Computed values

Calculations on BAs, doped with 10^19.78 cm⁻³ Be, grown at 900 °C with anion share 0.5 and 10^−1 bar of hydrogen, annealed at 700 °C with HSE (25% exact exchange, 33% in cubic BN) defect energies in mass action (remark: in holes, at the solubility limit) yield a log10 of the doping limit per cubic centimeter of 19.02.
With DD-r2SCANH with spin-orbit coupling, we obtain for Rb4ICl3 (Im-3m) a calculated energy gap of 7.1 eV.
With DFT (r2SCAN), we obtain for tetragonal LaCo2GeSi (I4mm) a theoretical density of 7.08 g/cm³, an energy above the lowest-energy combination of other phases of 1 meV/atom, an atomisation energy per atom of 4.98 eV atom⁻¹ and a density of states at the Fermi level of 0.59 per eV per atom.
Calculations on tetragonal MgHg2 (I4/mmm) with DFT (r2SCAN) yield a cell volume per atom of 22 Å^3/atom. In experiments on MgHg2 (I4/mmm), the volume is 21.60 Å³/atom (diffraction).
Calculations on orthorhombic W4TcP5 (Amm2) with DFT (PBEsol) yield a theoretical density of 11.61 g/cm³ and a density of states at the Fermi level of 0.48 per eV per atom.
Calculations on H3C–Si–Si(O)(O)–NH2 dimers at −1% strain with r2SCAN ΔSCF with a full core hole yield a shift of the oxygen 1s core level of -0.45 eV and a Si(2p) core-electron binding energy shift at the left atom of 0.52 eV.
With HSE06 with charged-cell correction, we obtain for WSe2 with 30% WS2, doped with 10^20.68 cm⁻³ Nb, grown at 950 °C with anion share 0.7 an acceptor ionization energy of 0.151 eV.
Calculations on cubic Ba2PbZrO6 (Fm-3m) (element: O, temperature: 1200, vacancies: 2) with PET-MAD corrected by r2SCAN, by classical dynamics (remark: an upper limit) yield a base-10 logarithm of the oxygen tracer diffusivity D* (or its upper bound) at 1200 K and 2% vacancies on the O sublattice, by MD using a DFT-corrected machine-learning potential of -6.82 cm²/s and a log O-ion conductivity (or upper bound) at 1200 K with 2% O vacancies of -1.88 log₁₀ of S/cm.
With DFT (PBE), we obtain for tetragonal Ir2SiB2 (I4/mmm) a cell volume per atom of 11 Å^3/atom.
With DFT (r2SCAN), we obtain for tetragonal UPS (P4/nmm) an elongation of the Wulff shape of 1, an ECS flatness of 1.86, an area-weighted mean surface energy from the Wulff construction of 0.68 J m-2 and a formation energy ΔE_f for a 5 nm crystallite of -1.356 eV atom⁻¹.
Calculations on SiO2: α-quartz with 1 F and 2 H added, in charge state −1, structure 25c781 with PBEsol yield a relative energy (starting structure = 0) of -0.32 eV.
Calculations on cubic Lu2MgTe4 (Fd-3m) with r2SCAN+rVV10 yield a calculated energy gap of 1.1 eV.